Calculated properties

* NbGd3O7 (#20), at 15 gigapascals: HSE06 hybrid DFT largest spin moment on one atom 6.836 μB
* TaLu2N3O (#71): HISS lowest optical phonon at the zone centre (negative if imaginary) -242.7 cm⁻¹
* LuAg7O12 (Im-3): DFT (PBEsol) density of states within about 0.4 eV of the Fermi level 0.363 states/eV per atom
* Ga2LiPSe2 (#119): MS2 (remark: doubtful: it includes the strain energy of another functional's geometry) formation energy -0.76 eV/atom
* Se2S (#4), -3.6% isotropic strain within the (001) plane: r2SCAN+D3(BJ) (remark: doubtful: it relaxed to a cell whose proportions differ from the given one's by over 8%) mean electron effective mass 0.39 m_e
* Cu2Y2O5 (#84): PET-OMat-S (machine-learned potential) elastic constant C44 20.85 GPa, Poisson's ratio (Hill average) 0.358, longitudinal speed of sound in a polycrystal 5.853 km/s, transverse speed of sound in a polycrystal 2.752 km/s, elastic Debye temperature 402.0 K
* C2H6N10O2 (#2): PBEsol+D3 hole mass (harmonic mean over directions) 3.223 m_e
* MoTiN (#109), [110] axis strained uniaxially by -1%: DFT (PBEsol) volume 11.8 Å³/atom
* SnCuSb (#107): HSE06+D3(BJ) density of states within about 0.2 eV of the Fermi level 0.337 states/eV per atom, mean Fermi velocity 10.18 10⁵ m/s
* Ne (#229): SevenNet-0+D3(BJ) (machine-learned potential) volume 20.7 Å³/atom
* Y3Pt2In3 (P-62m): SevenNet-0 (machine-learned potential) bulk modulus 77 GPa
* AgNaSe (#67): r2SCAN meta-GGA (remark: doubtful: it relaxed to a cell whose proportions differ from the given one's by over 8%) shear modulus (Hill average) 4.27 GPa, Young's modulus (Hill average) 12.14 GPa, Poisson's ratio (Hill average) 0.423, longitudinal speed of sound in a polycrystal 2.731 km/s, transverse speed of sound in a polycrystal 1.000 km/s
* ordered Zr0.5Ti0.5Ir3 (#225), [001] axis strained uniaxially by -1.6%: revTPSS density of states within about 0.2 eV of the Fermi level 0.717 states/eV per atom
* Ag3ZnTi4Zr4 (#107): HSE06 hybrid DFT density of states within about 0.4 eV of the Fermi level 0.504 states/eV per atom
* C4H5N3O2 (#1), at 4 gigapascals: MN12-SX (remark: doubtful) mean electron effective mass 1.62 m_e
* In3Os (#136): BEEF-vdW elastic Debye temperature 268.7 K
* ordered GaTe0.5Se0.5 (#187): evGW0@r2SCAN calculated band gap 1.42 eV; vs measured: GaTe0.5Se0.5 (alloy, monoclinic, C2/m): band gap 1.8 eV (nanostructure, photoluminescence)
* WO3 (P-421m), +1.5% biaxial strain in the (110) plane, other dimensions held: HSE06 hybrid DFT calculated band gap 2.53 eV; vs measured: unstrained WO3 (monoclinic, P21/c): band gap 2.8 eV
* Ag2HgSnSe3Te (Cm): HSE06 hybrid DFT volume 29.7 Å³/atom
* Co3MoW2 (#25), at 3 gigapascals: r2SCAN meta-GGA density of states within about 0.2 eV of the Fermi level 1.069 states/eV per atom
* CoIr9Ru2 (#123): PBEsol+SOC (remark: doubtful) largest spin moment on one atom 0.556 μB
* C7H4I2Se (P21/m): rVV10 mean electron effective mass 1.52 m_e
* C6H6Cl2N2O (#2): r2SCAN+D3(BJ)-ATM calculated smallest direct gap 3.330 eV
* antiperovskite SnBa3O (#221): PBE0-1/3 (remark: doubtful: the k-mesh, or the interpolation on it, may be too coarse) calculated band gap 0.65 eV